Calculated properties

Task: estimate the a learned potential, on a structure that the potential relaxed and DFT didn't result for Ni<sub>2</sub>Si<sub>6</sub>Tb [Cmcm].
Answer: MLIP-relaxed volume (no DFT relaxation) 15.19 Å³/atom, ΔE<sub>f</sub> with both energy and relaxation from an ML potential instead of DFT -0.398 eV/atom and MLIP energy above competing phases (MLIP-relaxed structure, no DFT relaxation) 93 meV/atom

Q: What does DFT-HSE06 give for Cl<sub>4</sub>INa [I4/mcm]?
A: The calculated minimum direct band gap is 3.21 eV.

Q: What does DFT-r2SCAN give for AlZrTe [P4/nmm]?
A: The volume is 22.5 Å³/atom.

Q: What does DFT-r2SCAN give for rhombohedral GeSe [R3m]?
A: The ion-clamped dielectric constant is 24.86.

Q: What does DFT-HSE06 give for FN<sub>6</sub>Na<sub>3</sub> [Immm] (remark: without LO-TO splitting)?
A: The highest-frequency Γ mode without LO–TO splitting is 2262 cm-1.

Q: What does DFT-r2SCAN give for AsInOSr [P6<sub>3</sub>mc]?
A: The volume is 23.2 Å³/atom.

Task: estimate the HSE06, on the structure from r2SCAN result for cristobalite-type NOP [I2<sub>1</sub>2<sub>1</sub>2<sub>1</sub>].
Answer: ion-clamped dielectric constant from the HSE06 hybrid functional 2.97

Task: estimate the r2SCAN, of the electrons alone, at long wavelengths result for Mg<sub>2</sub>O<sub>7</sub>V<sub>2</sub> [C2/m].
Answer: refractive index (RI) 2.013 and optical birefringence 0.241

Task: estimate the DFT-r2SCAN result for YbHF [P-62m].
Answer: magnetic moment 0.00 Bohr magnetons per atom

Task: estimate the r2SCAN, from the optical spectrum result for CaPdP [P-6m2].
Answer: plasma frequency of the Drude term 5.35 eV

Q: What does r2SCAN, from the optical spectrum give for MgPdSi [F-43m]?
A: The plasma frequency of the Drude term is 7.79 eV.

Experiment gives CuSbS2 (orthorhombic chalcostibite, Pnma) a highest zone-centre phonon of 332 cm⁻¹ (film, Raman spectroscopy).
Task: estimate the DFT-r2SCAN result for CuSbS2 [Cmc21] (remark: without LO-TO splitting).
Answer: highest-frequency Γ mode without LO–TO splitting 334 cm-1

Task: estimate the DFT-r2SCAN result for Ba<sub>2</sub>H<sub>6</sub>MnNa [Fm-3m] (no spin).
Answer: calculated electronic band gap 1.02 eV

Task: estimate the DFT-r2SCAN result for CuLi<sub>4</sub>O<sub>5</sub>Sb [C2/m].
Answer: volume 10.2 Å³/atom

Task: estimate the DFT-r2SCAN result for K<sub>2</sub>O<sub>4</sub>Pt<sub>3</sub> [R-3m].
Answer: theoretical density 7.20 g/cm^3, ΔE vs. competing phases 165 meV/atom and cohesive energy 4.15 eV/atom

Q: What does DFT-HSE06 give for CuCr2O4 [I41/amd]?
A: The calculated electronic band gap is 2.23 eV.

Task: estimate the r2SCAN+rVV10 result for Al<sub>2</sub>As<sub>4</sub>Ca<sub>3</sub>Cu<sub>2</sub> [R-3m].
Answer: calculated minimum direct band gap 0.77 eV

Q: What does DFT-r2SCAN give for As<sub>2</sub>Li<sub>3</sub>Sc [P-3m1]?
A: The magnetic moment is 0.00 Bohr magnetons per atom.

Q: What does r2SCAN+rVV10 give for As<sub>5</sub>La<sub>3</sub>Ti [P6<sub>3</sub>/mcm]?
A: The volume is 23.0 Å³/atom.

Task: estimate the r2SCAN+rVV10 result for NaOTl [P2<sub>1</sub>/m].
Answer: ΔE vs. competing phases -28 meV/atom

Q: What does a learned potential, quasi-harmonic to first order, on a structure that the potential relaxed and DFT didn't give for AsB<sub>2</sub>Ir<sub>5</sub>Mg<sub>2</sub> [P4/mbm]?
A: The thermal expansion coefficient along the c axis at 300 K from a machine-learned potential is 16.2 10⁻⁶/K.

Task: estimate the DFT-HSE06 result for LiAuS2 [C2/m].
Answer: calculated minimum direct band gap 1.80 eV

Q: What does DFT-r2SCAN give for LiMg<sub>2</sub>P<sub>2</sub>Pt<sub>2</sub> [P-4m2]?
A: The theoretical density is 7.80 g/cm^3, the ΔE vs. competing phases is 212 meV/atom, the cohesive energy is 3.96 eV/atom and the Fermi-level density of states is 0.20 per eV per atom.

Task: estimate the r2SCAN+rVV10 result for KBaP [P-62m].
Answer: formation enthalpy -0.85 eV/atom

Measurements on NdRh3B (Pm-3m) find a saturation moment per atom of 0.46 μB (polycrystal, magnetization at 2 K in 120 kOe).
Task: estimate the DFT-r2SCAN result for NdRh3B [Pm-3m] (remark: 4f moments left out; the magnetic order is undecided).
Answer: magnetic moment 0.13 Bohr magnetons per atom

Task: estimate the DFT-r2SCAN result for AuBaBiO<sub>2</sub> [Cmcm] (remark: without LO-TO splitting).
Answer: highest-frequency Γ mode without LO–TO splitting 527 cm-1

Q: What does r2SCAN+U give for LiMn<sub>2</sub>NiO<sub>6</sub> [R3]?
A: The formation enthalpy is -1.69 eV/atom.

Task: estimate the r2SCAN, for the best-conducting or the mean polarisation result for BaPt<sub>2</sub>Sb<sub>2</sub> [C2/m].
Answer: ħω_p of the lowest plasmon (most conductive polarisation or polarisation average) 12.77 eV

Task: estimate the DFT-r2SCAN result for Li<sub>4</sub>N<sub>2</sub>Zn [R-3m].
Answer: magnetic moment 0.00 Bohr magnetons per atom

Task: estimate the DFT-r2SCAN result for GaNaSe<sub>2</sub> [I-42d].
Answer: compression modulus 32 GPa

Q: What does DFT-r2SCAN give for P<sub>3</sub>SbSr<sub>2</sub>Zn<sub>2</sub> [Imm2]?
A: The formation enthalpy is -0.79 eV/atom.

Task: estimate the a calculation of effective masses (r2SCAN on HSE06's structure, without spin-orbit coupling) result for CdO [P4<sub>2</sub>/mnm].
Answer: absolute VBM offset between spin channels 0.00 eV and direction-averaged effective mass of electrons or holes, whichever is heavier (r2SCAN) 0.61 m0